First-principles data

Ga2MgSrZn (space group I-4m2), +0.75% biaxial strain in the (110) plane | HSE06 | theoretical energy band gap: 0.00 eV
B3P2Sb (space group Imm2) | PBEsol (remark: without LO-TO splitting) | ω_max(Γ): 791 cm-1
Nb2Si (space group I4/mcm), on the lattice of Zr2Si | r2SCAN | density of states within about 0.2 eV of the Fermi energy: 0.658 states/eV per atom
CsS3Si (space group P-1), -0.75% uniaxial strain along [100] | HSE06 | theoretical direct gap Eg,dir: 3.472 eV
AlNaO4Zr (space group I-4) | PBEsol | electron effective mass m*: 0.61 m0
KMg4Sb3 (space group R-3m) | r2SCAN+D4 | V/N: 30.1 A^3/atom
BaSrAl3GaO8 (space group P3) | r2SCAN+D4 | highest Γ-point phonon frequency of the simulation cell: 927.3 cm-1
GeLi2S4Sr (space group I-42m) | OFR2 | V/N: 20.4 A^3/atom; vs experimental value: volume 20.73 Å³/atom (293 K, diffraction)
V3WRu2 (space group P4/mmm) | PET-OMAD-S (machine-learned potential) (remark: without LO-TO splitting) | ω_max(Γ): 304 cm-1
Ge2HfO8Si (space group C2/m) | HSE06 | theoretical energy band gap: 4.36 eV
CdIn2Sr3 (space group P4/mmm) | SG4 | density of states within about 0.2 eV of the Fermi energy: 0.624 states/eV per atom
Hf3Pb (space group Cmcm) | MS-B86bl | density of states within about 0.2 eV of the Fermi energy: 0.771 states/eV per atom
SeSiZr3 (space group Cmcm) | OFR2 | density of states within about 0.2 eV of the Fermi energy: 0.528 states/eV per atom
MoNiTa2 (space group P4/mmm) | HSE06 | V/N: 15.4 A^3/atom
ZrZnAl2 (space group P4/mmm), on the lattice of ZrAuAl2 | PBEsol (remark: doubtful) | ⟨vF⟩: 7.883 10⁵ m/s
MgO5SiTi (space group Cc) | r2SCAN+D3(BJ) (remark: without LO-TO splitting) | ω_max(Γ): 1016 cm-1
BrCl5Cs2Mn (space group I4mm) | r2SCAN+rVV10 | highest spin magnetic moment among all atomic sites: 3.036 μB
Heusler TiCo2Al (space group Fm-3m), -1% uniaxial strain along [110] | LDA | magnetic moment per atom: 0.17 Bohr magnetons per atom; vs experimental value: unstrained TiCo2Al (L2_1 Heusler, Fm-3m): saturation moment per atom 0.185 μB
PbZn3S2Te2 (space group R3m) | vdW-DF-cx | theoretical energy band gap: 0.00 eV
BiLa3Se3 (space group C2/m) | SevenNet-l3i5+D3(BJ) (machine-learned potential) | lowest q = 0 optical phonon frequency ν_opt (minus sign if imaginary): 21.39 cm-1
Al2GaN4Sc (space group P2/m) | PBEsol | bulk modulus B0: 237 GPa
LaNbO6Pb2 (space group I4/m), on the lattice of Ba2LaNbO6 | HSE06 | average nearest-neighbor distance: 2.176 Å | ⟨dNN⟩ (Pb site, 8-fold coordination): 2.859 Å
Pd2SnTi (space group P4/mmm) | PBEsol | elastic stiffness coefficient c13: 116.1 GPa | elastic stiffness coefficient c33: 179.0 GPa | elastic stiffness coefficient c44: 42.77 GPa | direction-averaged ωp: 4.181 eV | in-plane Drude plasma frequency: 4.738 eV | Drude plasma energy ħω_p along the c axis: 2.749 eV
O10Sr4Ti3 (space group I4/mmm), +0.5% biaxial strain in the (001) plane | r2SCAN+D3(BJ) (remark: without LO-TO splitting) | ω_max(Γ): 754 cm-1
C2Nb4SiSn (space group P-6m2), on the lattice of Hf4C2SiSn | HSE06 | theoretical energy band gap: 0.00 eV
HfNa2O6Se (space group R-3), on the lattice of Na2HfTeO6 | HSE06 | theoretical energy band gap: 3.21 eV
Mg2Sc2Cu (space group I4/mmm), -1% uniaxial strain along [100] | r2SCAN | density of states within about 0.2 eV of the Fermi energy: 0.655 states/eV per atom
TlFeS2 (space group C2/m) | r2SCAN (remark: not the ground state; doubtful) | unit cell dimension a: 11.61 Å | cell parameter along the b axis: 5.059 Å | lattice parameter c: 6.779 Å | D_calc: 6.091 g/cm3 | average nearest-neighbor distance: 2.342 Å | angle β between the conventional lattice vectors a and c: 117.3 degrees; vs experimental value: a = 11.636, b = 5.304, c = 6.799 Å (X-ray diffraction, on the paper's own axes); TlFeS2 (raguinite): density 6.29 g/cm³ (calculated from measured cell)
Al2CaNiZn (space group I4mm) | PET-OMat-S (machine-learned potential) (remark: without LO-TO splitting) | ω_max(Γ): 311 cm-1
GaPt2Zn2 (space group P-3m1) | r2SCAN | D_calc: 12.14 g/cm3 | average nearest-neighbor distance: 2.531 Å | unit cell dimension a: 4.205 Å | lattice parameter c: 5.277 Å | ⟨dNN⟩ (Ga site, 6-fold coordination): 2.559 Å
AgCu2Lu3O6 (space group C2/m) | r2SCAN+rVV10 | electron effective mass m*: 0.63 m0
HfSe2Te2Ti (space group P3m1) | PBEsol+DMFT | largest long-lived d-shell local moment in the paramagnetic state: 0.110 μB | largest instantaneous d-shell moment m_inst: 1.498 μB | quasiparticle mass renormalization: 1.115